First-principles data

MnPS3 (011) (C2/m, #12), terminated by half a layer of S over half a layer of S, MnP, half a layer of S and 2 S, from the bulk band edges by r2SCAN+rVV10 -> E_vac − E_VBM 5.89 eV
Hf2Pt2InSb (001) (I-42d, #122), terminated by half a layer of Pt over Hf2InSb, from the bulk band edges by r²SCAN -> E_vac − E_VBM 4.67 eV
Sc2IrO6 (P42/mnm), (100) surface, ending in O over 2 O, from the bulk band edges by r²SCAN -> E_vac − E_VBM 7.16 eV
KEuPdO3 (100) (C2/m, #12), terminated by O over EuO, from the bulk band edges by HSE -> E_vac − E_VBM 3.98 eV
pyrochlore Mn2In2O7 (110), terminated by half a layer of MnIn over 2 O, from the bulk band edges by r2SCAN+U -> E_vac − E_VBM 6.24 eV
La4N2S3 (100) (Pnnm, #58), terminated by half a layer of S over N, from the bulk band edges by r²SCAN -> E_vac − E_VBM 4.68 eV
SrNb2O3(PO4)2 (0001) (R-3m, #166), terminated by half a layer of Sr over O, from the bulk band edges by r²SCAN -> E_vac − E_VBM 5.64 eV
rock salt CrN (111), terminated by half a layer of Cr over N, from the bulk band edges by r²SCAN -> E_vac − E_VBM 4.23 eV
La2ScAlS6 (010) (P2_1/c, #14), terminated by S over S and La, from the bulk band edges by HSE -> E_vac − E_VBM 6.65 eV
CdAsP (011) (I2_12_12_1, #24), terminated by half a layer of Cd over As, from the bulk band edges by r²SCAN -> E_vac − E_VBM 4.25 eV
La5Gd3O12 (01-1) (P1, #1), terminated by LaO over O, from the bulk band edges by HSE -> E_vac − E_VBM 5.14 eV
RbNdTa2O7 (102) (P4/mmm, #123), terminated by half a layer of O over O and O, from the bulk band edges by r²SCAN (remark: 4f levels left out) -> E_vac − E_VBM 6.52 eV
HfZrO4 (I41md), (110) surface, ending in 2 O over HfZr, from the bulk band edges by r²SCAN -> E_vac − E_VBM 7.85 eV
BaZn2P2 (I4/mmm), (001) surface, ending in half a plane of Ba over P, from the bulk band edges by HSE (remark: The ionisation energy lies outside the usual range, so it may be wrong) -> E_vac − E_VBM 1.35 eV; vs experiment: BaZn2P2 (I4/mmm): ionisation energy = 4.9 eV (powder, photoelectron yield spectroscopy)
pyrite-type GeN2 (100), terminated by N over Ge, from the bulk band edges by r²SCAN -> E_vac − E_VBM 5.64 eV
BiRuO4 (C2/c), (110) surface, ending in O over Ru, from the bulk band edges by HSE -> E_vac − E_VBM 6.83 eV
Gd(SO4)(OH) (P2_1/c, #14), (10-1)-oriented surface, terminated by O (out of O4H2) over O (out of GdO), S, O, Gd (out of GdO), O, O3H2 (out of O4H2) and O, from the bulk band edges by r²SCAN -> E_vac − E_VBM 8.06 eV
La2CuSbS5 (100) (Ima2, #46), terminated by half a layer of LaSbS over 2 S, from the bulk band edges by r²SCAN -> E_vac − E_VBM 4.84 eV
PrCrTeO6 (10-10) (P-31c, #163), terminated by Cr (out of CrTe) over half a layer of O, half a layer of O, Te (out of CrTe) and Pr2O4, from the bulk band edges by r2SCAN+U (remark: 4f levels left out) -> E_vac − E_VBM 5.85 eV
Sc2WO6 (110) (P4_2/mnm, #136), terminated by O over 2 O, from the bulk band edges by r²SCAN -> E_vac − E_VBM 7.54 eV
SeS (001) (Fddd, #70), terminated by Se over 2 S, from the bulk band edges by r2SCAN+rVV10 -> E_vac − E_VBM 5.09 eV
ordered Cd0.5Zn0.5O (110) (Pna2_1, #33), terminated by O over Zn, from the bulk band edges by r²SCAN -> E_vac − E_VBM 6.02 eV
NiMnIn2O6 (P21/c), (111) surface, ending in 3 O over O, from the bulk band edges by HSE -> E_vac − E_VBM 7.16 eV
Ba3YScS6 (12-32) (R-3c, #167), terminated by YS (out of Y2S3) over S, from the bulk band edges by HSE -> E_vac − E_VBM 5.34 eV
C13H14Cl2N2Pb (P21/m), (001) surface, ending in Cl over 2 H, from the bulk band edges by HSE -> E_vac − E_VBM 6.26 eV
CuGa2AsSe2 (001) (I-4m2, #119), terminated by half a layer of Cu over Se, from the bulk band edges by HSE -> E_vac − E_VBM 5.18 eV
BaLa2Te4 (001) (Cmcm, #63), terminated by BaTe over Te, from the bulk band edges by r2SCAN+rVV10 -> E_vac − E_VBM 5.12 eV
YB3O6 (Ibam), (011) surface, ending in O over O and B, from the bulk band edges by r²SCAN -> E_vac − E_VBM 7.99 eV
Nb2Ru3Ge2 (R3m), (01-15) surface, ending in Ge over Ru and Nb, from the bulk band edges by r²SCAN -> E_vac − E_VBM 4.57 eV
LiSrP3O9 (P-1), (001) surface, ending in O over O and Sr, from the bulk band edges by r²SCAN -> E_vac − E_VBM 8.21 eV
Ba2MgO3 (001) (C2/c, #15), terminated by O over Ba, from the bulk band edges by r²SCAN -> E_vac − E_VBM 4.68 eV
Ba3Ta2O8 (R-3m), (0001) surface, ending in Ba over 3 O, from the bulk band edges by HSE -> E_vac − E_VBM 5.45 eV